{"formula": "KNaBeGeCl6", "sg": "R3", "xc": "revM06", "calculated smallest direct gap [eV]": 6.935}
{"formula": "ZnO", "sg": "F-43m", "xc": "HSE06", "calculated smallest direct gap [eV]": 2.388, "median optical transition energy [eV]": 9.126, "lab value": "band gap 3.27 eV (zinc blende)"}
{"formula": "Sn2Cd3Se2Te3", "sg": "C2/m", "xc": "TASK", "calculated smallest direct gap [eV]": 0.999}
{"formula": "Rb2LiNF6", "sg": "Fm-3m", "xc": "HSE06", "calculated smallest direct gap [eV]": 4.345}
{"formula": "HgZn3S4", "sg": "P3m1", "case": "-2% biaxial strain in the (0001) plane", "xc": "HSE06", "calculated smallest direct gap [eV]": 1.804, "harmonic average of the effective mass of holes over crystal directions [m_e]": 0.545}
{"formula": "Ga3AlN4", "sg": "P3m1", "case": "ε_[0001] = -0.8%, uniaxial", "xc": "HSE06@PBE", "calculated smallest direct gap [eV]": 3.652, "lab value": "Ga3AlN4 (alloy, P63mc): band gap 3.95 eV (film, 106 nm, 300 K, spectroscopic ellipsometry)"}
{"formula": "BaSrCu2S2F2", "sg": "P4mm", "xc": "HSE06", "calculated smallest direct gap [eV]": 2.887}
{"formula": "Cu5FCl4", "sg": "I4/mmm", "xc": "r2SCAN", "calculated smallest direct gap [eV]": 0.894}
{"formula": "TlRbLa2O4", "sg": "P-6m2", "xc": "DSH", "calculated smallest direct gap [eV]": 3.714}
{"formula": "CdHg3BeTe5", "sg": "R3m", "xc": "HSE06", "calculated smallest direct gap [eV]": 0.533}
{"formula": "rhombohedral BiFeO3", "sg": "R3c", "case": "+5.4% shear, axes [1-100] and [11-20]", "xc": "r2SCAN0", "calculated smallest direct gap [eV]": 4.769, "largest atomic spin magnetic moment [Bohr magnetons]": 4.152, "lab value": "unstrained BiFeO3 (perovskite, R3c): ordered moment 3.7 μB (for Fe, neutron diffraction)"}
{"formula": "TiPt2S3Se3", "sg": "P3m1", "xc": "SOGGA", "remark": "doubtful: the gap is so narrow that the bands may be crossed or inverted", "calculated smallest direct gap [eV]": 0.236}
{"formula": "AuAsS4", "sg": "C2/c", "xc": "HSE06", "calculated smallest direct gap [eV]": 1.853}
{"formula": "C8H26Al2N4", "sg": "P-1", "case": "at 3 GPa", "xc": "revM06", "calculated smallest direct gap [eV]": 7.107}
{"formula": "bcc SF6", "sg": "Im-3m", "case": "P = 8 GPa", "xc": "rev-vdW-DF2", "calculated smallest direct gap [eV]": 6.092}
{"formula": "Mg2PbZnS4", "sg": "P3m1", "case": "cell parameters taken from Mg2HgZnS4", "xc": "DD-r2SCANH", "calculated smallest direct gap [eV]": 2.922}
{"formula": "C22H4F8O2", "sg": "P-1", "xc": "HSE06+D3(BJ)", "calculated smallest direct gap [eV]": 2.901}
{"formula": "B4SbAsP2", "sg": "Pm", "case": "+3% shear, axes [010] and [001]", "xc": "HSE06", "calculated smallest direct gap [eV]": 1.260, "harmonic average of the effective mass of holes over crystal directions [m_e]": 0.319, "E(ε) − E(0) [meV atom⁻¹]": 4.287, "shear stress component [GPa]": 3.399}
{"formula": "Sb2S7", "sg": "P-1", "case": "-3% biaxial strain parallel to (001)", "xc": "TASK", "calculated smallest direct gap [eV]": 1.539}
{"formula": "C2P2O6S2", "sg": "C2/c", "case": "P = 6 GPa", "xc": "HSE06+D3(BJ)", "calculated smallest direct gap [eV]": 2.783}
{"formula": "CdMg4S2Se3", "sg": "I-4m2", "xc": "HSE06", "calculated smallest direct gap [eV]": 3.049}
{"formula": "SrTlO6Br", "sg": "P312", "case": "cell parameters taken from SrTlO6I", "xc": "DD-r2SCANH", "calculated smallest direct gap [eV]": 3.185}
{"formula": "C14H16Cl2N2O6", "sg": "P-1", "case": "at 1.5 GPa", "xc": "DD-RSH-CAM", "calculated smallest direct gap [eV]": 4.096}
{"formula": "defect chalcopyrite HgGa2S4", "sg": "I-4", "xc": "PBE0@PBE", "calculated smallest direct gap [eV]": 3.294, "lab value": "smallest direct gap 2.84 eV"}
{"formula": "Cd5Zn2S6Se", "sg": "R3m", "xc": "PBEsol", "calculated smallest direct gap [eV]": 1.043}
{"formula": "Mg3Hg3Se2Te4", "sg": "P3m1", "xc": "PBEsol", "remark": "doubtful: the gap is so narrow that the bands may be crossed or inverted", "calculated smallest direct gap [eV]": 0.020}
{"formula": "C4H5F2NO2", "sg": "P21/c", "case": "P = 3 GPa", "xc": "r2SCAN", "calculated smallest direct gap [eV]": 6.103}
{"formula": "C6N6O3", "sg": "P21", "case": "+2.25% biaxial strain in the (001) plane", "xc": "r2SCANh", "calculated smallest direct gap [eV]": 3.779}
{"formula": "K2SrPbSn2O7", "sg": "P3", "xc": "HSE06", "calculated smallest direct gap [eV]": 4.328, "median optical transition energy [eV]": 9.020}
{"formula": "Sr3PbSn2O9", "sg": "P-3m1", "case": "at 8 GPa", "xc": "PBEsol", "calculated smallest direct gap [eV]": 1.128}
{"formula": "Rb3SbF6", "sg": "R3", "case": "+2% biaxial strain parallel to (0001)", "xc": "DSH", "calculated smallest direct gap [eV]": 8.438}
{"formula": "BaMn2O8", "sg": "P-3m1", "xc": "DD-RSH-CAM", "calculated smallest direct gap [eV]": 4.908}